DFT results

compound  symmetry  case  functional  Pourbaix decomposition energy at pH 7 and 0.2 V [eV atom⁻¹]  fraction of non-O, non-H atoms dissolved or released as gas at pH 7 and 0.2 V [%]  Pilling–Bedworth ratio for the O-containing solids formed at pH 7 and 0.2 V
trigonal Rb3C6F2  #164  pH: 7  a Pourbaix diagram (r2SCAN, with tabulated energies of ions and oxides)  0.61  100  0.0